With HSE06, we obtain for Au (space group Fm-3m) (-1.2% uniaxial strain along [110]) a density of states within about 0.2 eV of the Fermi level of 0.230 states/eV per atom and a mean Fermi velocity of 16.66 10⁵ m/s.
With HSE06, we obtain for orthorhombic Ta₂O₅ (space group Cmmm) (+1.8% [001]/[100] shear strain) a calculated band gap of 3.68 eV. In the lab, unstrained Ta2O5 (phase not stated) shows a band gap of 3.9 eV.
With mBEEF, we obtain for tetragonal Na₃NiO₂ (space group P4₂/mnm) (antiferromagnetic order between adjacent (001) planes) a largest spin moment on one atom of 0.852 μB.
Calculations on tetragonal LaVO₄ (space group I4₁/amd) with vdW-DF-cx yield a mean electron mass of 1.17 m_e.
With LDA, we obtain for monoclinic SrSbO₃ (space group C2/m) a calculated band gap of 0.80 eV.
Calculations on monoclinic CH₇N₇O₄ (space group Pc) (+1.5% (001) biaxial strain) with B3LYP yield a calculated smallest direct gap of 4.256 eV.
Calculations on tetragonal CuAlBr₄ (space group I-4) (with the lattice vectors of CuGaBr₄) with HSE06 (remark: doubtful: two programs disagree under PBEsol) yield a mean distance to the nearest neighbour of 2.348 Å and a mean distance from the Al site to its 4 nearest neighbours of 2.319 Å.
With PBEsol, we obtain for Ti2Al2WRu3 (space group P4mm) a lowest optical phonon at the zone centre (negative if imaginary) of 83.53 cm⁻¹.
With PBEsol, we obtain for K2NiF4-type Ba₂SnO₄ a calculated band gap of 2.76 eV.
Calculations on monoclinic H₆InGaN₂F₆ (space group Cm) (-2% (001) biaxial strain) with r²SCAN yield an energy relative to the unstrained cell of 2.330 meV/atom and a mean in-plane stress, positive in tension of -1.433 GPa.
Calculations on 2H beta-GaSe (under uniaxial strain of +1% in the [0001] direction, other dimensions fixed) with LDA yield an onset of strong absorption (10 per μm) of 2.659 eV, a reflectance at 589 nm of 28.96 %, a refractive index at 589 nm of 3.325, an extinction coefficient at 589 nm of 0.128, a refractive index at 193 nm of 2.133 and an extinction coefficient at 193 nm of 2.299. Experiment gives unstrained GaSe (phase not stated) a refractive index of 2.75 (single crystal, at 1547 nm).
With r2SCAN+D3(BJ), we obtain for triclinic C₁₆H₄I₄N₄ (space group P-1) (remark: doubtful) a hole mass (harmonic mean over directions) of 0.980 m_e.
With HSE06, we obtain for MnZr3O (space group Cmcm) an energy of formation of -0.85 eV/atom.
With r²SCAN, we obtain for L12 AuCu3 (space group Pm-3m) a volume of 13.2 Å³/atom. When AuCu3 (Pm-3m) is measured, the volume is 13.08 Å³/atom (diffraction).
With HSEsol, we obtain for tetragonal ZrSiO₄ (space group I4₁/amd) ((110) biaxial strain, ε_∥ = +2%, ε_⊥ = 0) a calculated band gap of 6.18 eV. Experiment gives unstrained ZrSiO4 (I41/amd) a band gap of 7.1 eV (estimate from synchrotron-excited luminescence spectra).
Calculations on rhombohedral Ru₃AlCo₃ (space group R3m) (-3.6% [0001] uniaxial strain) with PBEsol+DMFT (remark: not the ground state) yield a largest lasting moment of a d shell in the paramagnet of 0.779 μB, a largest instantaneous moment of a d shell of 1.636 μB and a mass enhancement of the quasiparticles of 1.846.
Calculations on rhombohedral LuNi₄Ga₂Al (space group R-3m) (-1% (10-10) biaxial strain) with r²SCAN yield a strain normal to the (10-10) plane of 0.922 %.
Calculations on cubic TiPtPb (space group F-43m) with HSE06 yield a longitudinal speed of sound in a polycrystal of 4.165 km/s, a transverse speed of sound in a polycrystal of 2.051 km/s and an elastic Debye temperature of 250.6 K.
With r2SCAN+rVV10, we obtain for monoclinic MnPd₂Co₃ (space group C2/m) a volume of 13.0 Å³/atom.
With r²SCAN, we obtain for rhombohedral Bi₃In₃ZrTe₈ (space group R-3m) a bulk modulus of 29 GPa.
With LDA, we obtain for hexagonal Sc₂PtPdGa₂ (space group P-6m2) (remark: doubtful: it includes the strain energy of another functional's geometry) an energy of formation of -0.98 eV/atom.
Calculations on MnGa2Se4 (space group I-4) (+0.5% uniaxial strain along [001]) with WC yield a largest spin moment on one atom of 4.191 μB. Experiment gives unstrained MnGa2Se4 (I-4) an ordered moment of 4.8 μB (for Mn, neutron powder diffraction at 4.2 and 3 K).
With LDA, we obtain for monoclinic Cs₂Al₂Se₃S (space group Pm) a volume of 33.9 Å³/atom.
Calculations on rhombohedral VPt₂Al₄ (space group R-3m) (+2% [1-100] uniaxial strain) with PBEsol (remark: not the ground state) yield a density of states within about 0.4 eV of the Fermi level of 0.502 states/eV per atom, an energy relative to the unstrained cell of 4.126 meV/atom and a uniaxial stress, positive in tension of 4.260 GPa.